First-principles data

compound & space group & case & theory & remark & maximum zone-center phonon frequency (no LO-TO splitting) [cm^-1] & measured \\
\hline
InMnGaF6 & P312 & +1.5% biaxial strain in the (0001) plane & HSE & without LO-TO splitting & 504 & - \\
hexagonal WH & P6_3/mmc & (0001) plane strained biaxially by -4.5% & HSE & without LO-TO splitting & 1150 & - \\
cubic Cu3N & Pm-3m & +2.25% biaxial strain in (001), no Poisson relaxation & r²SCAN & without LO-TO splitting & 673 & Cu3N (cubic anti-ReO3, Pm-3m): highest zone-centre phonon = 629.1 cm⁻¹ (film, FTIR reflectivity and transmissivity) \\
Cd2Ge & Fm-3m & - & DFT-LDA & without LO-TO splitting & 135 & - \\
tetragonal AlRuAs & P4/nmm & - & GGA-PBEsol & without LO-TO splitting & 396 & - \\
orthorhombic TiSiO4 & Cmmm & P = 20 GPa & r²SCAN & without LO-TO splitting & 957 & - \\
monoclinic AgBiO3 & C2/m & - & GGA-PBEsol & without LO-TO splitting & 510 & - \\
rhombohedral MgLu2GeO6 & R3 & (0001) plane strained biaxially by +1.2% & r²SCAN & without LO-TO splitting & 673 & - \\
monoclinic Ba2P2O7 & C2/m & - & MACE-MPA-0+D3(BJ) (machine-learned potential) & without LO-TO splitting & 1036 & - \\
orthorhombic CaO4Br2 & Ccce & at the lattice parameters of SrO4Br2 & PBEsol+D3(BJ) & doubtful: it relaxed to a cell whose proportions differ from the given one's by over 8%; without LO-TO splitting & 678 & - \\
rhombohedral CuTlO2 & R-3m & - & BEEF-vdW & without LO-TO splitting & 568 & - \\
rhombohedral NaLaTe2 & R3m & - & PET-MAD-S 1.6 (machine-learned potential) & without LO-TO splitting & 154 & - \\
Na3H2F & I4/mmm & - & HSE & without LO-TO splitting & 909 & - \\
orthorhombic Ag2CuSn & Amm2 & - & SevenNet-l3i5 (machine-learned potential) & without LO-TO splitting & 160 & - \\
A15 Fe & Pm-3n & +2.4% biaxial strain in the (001) plane & GGA-PBEsol & without LO-TO splitting & 368 & - \\
InGa3As3N & Pm & +3.6% uniaxial strain along [001], other dimensions held & r²SCAN & without LO-TO splitting & 540 & - \\
MgCd2Te3 & Cmc21 & -2.25% uniaxial strain along [001], other dimensions held & r²SCAN & without LO-TO splitting & 257 & - \\
monoclinic Pt4Si3Ge & Pm & under uniaxial strain of -1% in the [001] direction & GGA-PBEsol & without LO-TO splitting & 400 & - \\
3C-SiC & - & (111) plane strained biaxially by +1% & GGA-PBEsol & without LO-TO splitting & 783 & unstrained SiC (3C (zinc blende), F-43m): highest zone-centre phonon = 797.5 cm⁻¹ (292 K, FTIR reflectance) \\
trigonal HfHgSe2 & P3m1 & - & r²SCAN & without LO-TO splitting & 226 & - \\
cubic ZnSe & - & - & optB88-vdW & without LO-TO splitting & 195 & highest zone-centre phonon = 205 cm⁻¹ (zinc blende, powder, 300 K, Raman scattering) \\
monoclinic Ga4PSb3 & Cm & (001) plane strained biaxially by -0.8% & r²SCAN & without LO-TO splitting & 325 & - \\
tetragonal MgLaSn & I4/mmm & - & GGA-PBEsol & without LO-TO splitting & 221 & - \\
hexagonal MgO & P6_3mc & at the lattice parameters of ZnO & GGA-PBEsol & without LO-TO splitting & 693 & unstrained MgO (rocksalt, Fm-3m): highest zone-centre phonon = 396 cm⁻¹ (single crystal, 300 K, infrared spectroscopic ellipsometry) \\
orthorhombic Sr2CdSe3 & Immm & - & GGA-PBEsol & without LO-TO splitting & 166 & - \\
tetragonal Ni4BC & P4/mmm & - & r²SCAN & without LO-TO splitting & 600 & - \\
tetragonal Al4PAsSb2 & P-4m2 & - & r²SCAN & without LO-TO splitting & 402 & - \\
Hg3ZnTe4 & Pm & -1.2% uniaxial strain along [100] & GGA-PBEsol & without LO-TO splitting & 174 & - \\
tetragonal Sr2Ir2AlSi & P4mm & (001) plane strained biaxially by -1.5% & r²SCAN & without LO-TO splitting & 374 & - \\
ZnTiO3 & Cmc21 & -1.5% uniaxial strain along [010] & r²SCAN & without LO-TO splitting & 778 & - \\
tetragonal Pb3SnSeTe3 & P4/mmm & (001) plane strained biaxially by +2% & GGA-PBEsol & without LO-TO splitting & 120 & - \\
monoclinic Sr2P2O7 & C2/m & - & r²SCAN & without LO-TO splitting & 1101 & - \\